First-principles data

Within r2SCAN, TaRh2 (Cmcm) (-2.4% biaxial strain in the (010) plane) is found to have a lowest zone-center optical phonon frequency (negative if imaginary) of 92.26 cm⁻¹.

Within PET-MAD-S 1.6 (machine-learned potential), Ruddlesden-Popper Ba$_{2}$ZrO$_{4}$ (I4/mmm, tetragonal) (P = 3 GPa) is found to have an average volume per atom of 16.5 Å3/atom. In the lab, Ba2ZrO4 (I4/mmm) at ambient pressure shows a volume of 17.16 Å³/atom (diffraction).

ZnIn$_{4}$N$_{4}$S (R3m, rhombohedral) (ε$_{biax}$ = +1% in the (0001) plane) was studied in PBEsol, where its energy difference ΔE with respect to the unstrained lattice equals 2.442 meV per atom and its average of the two in-plane principal stresses (tension taken as positive) equals 2.395 GPa.

Within HISS, the Mg-Ru-Sn compound MgRuSn (Pmmm, orthorhombic) is found to have a polycrystalline shear wave velocity of 2.962 km/s and an elastic Debye temperature θ$_{D}$ of 361.9 K.

the Nb-Ag compound NbAg$_{4}$ (I4/m, tetragonal) (ε$_{biax}$ = -1% in the (001) plane) was studied in HSE06 (remark: without LO-TO splitting), where its highest optical phonon frequency at Γ equals 184 cm⁻¹.

the Ta-Ti-Co compound Ta$_{2}$TiCo$_{9}$ (P-3m1, trigonal) (ε$_{biax}$ = -3% in the (0001) plane) was studied in EAM (force field), where its average volume per atom equals 12.0 Å3/atom.

V$_{4}$CP$_{2}$N (P-3m1, trigonal) was studied in rev-vdW-DF2, where its density of electronic states g(E) within roughly 0.2 eV on either side of the Fermi level equals 0.591 states/eV per atom.

Within MVS, Sn2PtS4Se2 (P3m1) is found to have a conduction-band effective mass of 0.52 mₑ.

the Hf-Ru-Ir compound HfRuIr$_{6}$ (P4/mmm, tetragonal) was studied in HSE06, where its density of electronic states g(E) within roughly 0.2 eV on either side of the Fermi level equals 0.611 states/eV per atom.

Within optB86b-vdW, Ru$_{3}$As$_{2}$ (ruthenium arsenide) (P-3m1, trigonal) is found to have an average volume per atom of 15.4 Å3/atom.

Within r2SCAN, Ti4Te3Se (C2) is found to have a formation energy from the elements of -0.82 eV atom⁻¹.

Within HSE06, InGa$_{5}$AlSb$_{7}$ (indium gallium aluminum antimonide) (R3m, rhombohedral) is found to have an average volume per atom of 29.8 Å3/atom.

BeO$_{2}$ (beryllium oxide) (Pa-3, cubic) (ε$_{biax}$ = -1% in the (001) plane) was studied in HSE06+BSE, where its E$_{B}$ of the lowest-lying direct exciton equals 1.875 eV and its index of refraction at 589 nm (excitons included) equals 1.908.

Li$_{2}$BiSbO$_{4}$ (P2/m, monoclinic) was studied in r2SCAN, where its orientationally averaged effective hole mass (harmonic average) equals 1.133 mₑ.

W3Te5S (Cm) was studied in r²SCAN+rVV10 (remark: without LO-TO splitting), where its highest optical phonon frequency at Γ equals 363 cm⁻¹.

Within PBE0, Sr2SCl2 (P-3m1) is found to have a calculated minimum direct energy gap of 5.981 eV.